| compound | space group | case | theory | remark | result | expt. |
|---|---|---|---|---|---|---|
| K4Au2O | I4/mmm | - | HSE06 | - | calculated least direct gap 1.68 eV | - |
| CaNiTc<sub>2</sub>O<sub>6</sub> | R3 | - | r2SCAN+U | - | calculated least direct gap 1.58 eV | - |
| Sb<sub>2</sub>SeS<sub>2</sub> | Pnma | - | HSEsol | - | calculated least direct gap 1.69 eV; calculated band gap with spin-orbit coupling 1.54 eV; density 5.12 g/cm³; energy above competing phases 2 meV/atom | Sb2SeS2 (alloy, Pnma): band gap = 1.42 eV (film, optical transmission) |
| half-Heusler TaRuSb | - | - | PBE | - | calculated least direct gap 1.83 eV | - |
| CaB<sub>2</sub>O<sub>4</sub> | I-4 | - | HSE06 | - | calculated least direct gap 8.76 eV | - |
| Zn<sub>3</sub>PI<sub>2</sub>Br | Pm | - | HSEsol | - | calculated least direct gap 2.61 eV; calculated band gap with spin-orbit coupling 2.53 eV; density 4.77 g/cm³; energy above competing phases 10 meV/atom | - |
| K<sub>2</sub>SnO<sub>3</sub> | Cmcm | - | r²SCAN | - | calculated least direct gap 2.84 eV | - |
| KErBr<sub>4</sub> | P2/c | - | HSE06 | 4f levels left out | calculated least direct gap 5.65 eV | - |
| Mn2GeO6 | P21 | - | r²SCAN | - | calculated least direct gap 1.26 eV | - |
| LiMg2AuF8 | P1 | - | HSE06 | - | calculated least direct gap 3.43 eV | - |
| KAu<sub>2</sub>SbP<sub>2</sub> | C2/c | - | HSE06 | - | calculated least direct gap 1.39 eV | - |
| Ba5Bi2O9(O2) | Amm2 | - | HSE06 | - | calculated least direct gap 2.74 eV | - |
| Tl<sub>2</sub>Hg<sub>3</sub>Te<sub>4</sub> | C2/c | - | HSE06 | - | calculated least direct gap 1.50 eV | optical gap = 0.9 eV (at an unstated temperature) |
| Cs2HfTe6 | R32 | - | HSE06 | - | calculated least direct gap 1.67 eV | - |
| Cs<sub>9</sub>Ni<sub>8</sub>O<sub>17</sub> | P-1 | - | r²SCAN | - | calculated least direct gap 0.71 eV | - |
| CsRbCo<sub>2</sub>O<sub>5</sub> | R3 | - | r²SCAN | - | calculated least direct gap 1.26 eV | - |
| HfMoO<sub>4</sub>(TeO<sub>3</sub>) | P1 | - | HSE06 | - | calculated least direct gap 4.88 eV | - |
| Tl<sub>2</sub>CuF<sub>4</sub> | P2<sub>1</sub>/c | - | HSE06 | - | calculated least direct gap 2.87 eV | - |
| Ca(BH4)2 | P3121 | - | HSE06 | - | calculated least direct gap 7.83 eV; density 0.87 g/cm³; energy above competing phases 13 meV/atom | Ca(BH4)2 (phase not stated): density = 1.069 g/cm³ |
| Li<sub>3</sub>ZnInSi<sub>2</sub> | P6<sub>3</sub>mc | - | HSE06 | - | calculated least direct gap 1.08 eV | - |
| Gd<sub>2</sub>CuO<sub>4</sub> | I4/mmm | - | r²SCAN | - | calculated least direct gap 0.98 eV | - |
| Na2LiAl2P3 | C2221 | - | HSE06 | - | calculated least direct gap 1.72 eV | - |
| Ag2RuSbO6 | R-3 | - | r²SCAN | - | calculated least direct gap 0.65 eV | - |
| CsF<sub>3</sub> | I-42d | NSP calculation | r²SCAN | - | calculated least direct gap 2.90 eV | - |
| Fe<sub>2</sub>O<sub>3</sub> | Pnma | - | r2SCAN+U+rVV10 | - | calculated least direct gap 2.24 eV | Fe2O3 (corundum, R-3c): smallest direct gap = 2.58 eV (photoelectrochemical spectral response) |
| Cs2SrMgBi2 | Pmc21 | - | HSE06 | - | calculated least direct gap 0.73 eV | - |
| RbAgBi<sub>2</sub>Se<sub>4</sub> | Cmc2<sub>1</sub> | - | HSE06 | - | calculated least direct gap 1.20 eV | - |
| Li<sub>2</sub>MnF<sub>4</sub> | I4/mmm | - | PBE | - | calculated least direct gap 2.67 eV | - |
| Li3AlGeO5 | Pna21 | - | r2SCANh | - | calculated least direct gap 5.93 eV; density 3.25 g/cm³; energy above competing phases 0 meV/atom | - |
| Cu<sub>6</sub>TaNbSe<sub>8</sub> | F-43m | - | HSE06 | - | calculated least direct gap 2.52 eV; density 5.62 g/cm³; energy above competing phases -1 meV/atom | - |
| TiSBr | F-43m | - | r2SCAN+rVV10 | - | calculated least direct gap 0.28 eV | - |
| Li<sub>2</sub>BaSrI<sub>6</sub> | Amm2 | - | HSE06 | - | calculated least direct gap 4.39 eV | - |